Q: What does r²SCAN give for Li$_{3}$VO$_{4}$ (lithium orthovanadate) (I$\bar{4}$2m)?
A: The calculated smallest direct band-gap energy E$_{g}$,dir is 4.53 eV.
Measurements on Li3VO4 (Pmn21) find an optical gap of 3.87 eV (single crystal, UV-visible transmission edge).

Task: estimate the GGA-PBE result for Rb$_{2}$MnF$_{6}$ (rubidium hexafluoromanganate(IV)) (P$\bar{3}$m1).
Answer: calculated smallest direct band-gap energy E$_{g}$,dir 2.72 eV

Task: estimate the HSEsol result for AsCdCs (P6$_{3}$/mmc).
Answer: calculated smallest direct band-gap energy E$_{g}$,dir 0.50 eV, theoretical density 5.23 g/cm^3 and decomposition energy (negative if stable) 43 meV/atom

Task: estimate the HSE result for Cl$_{4}$SrZn (I4$_{1}$/a).
Answer: calculated smallest direct band-gap energy E$_{g}$,dir 6.06 eV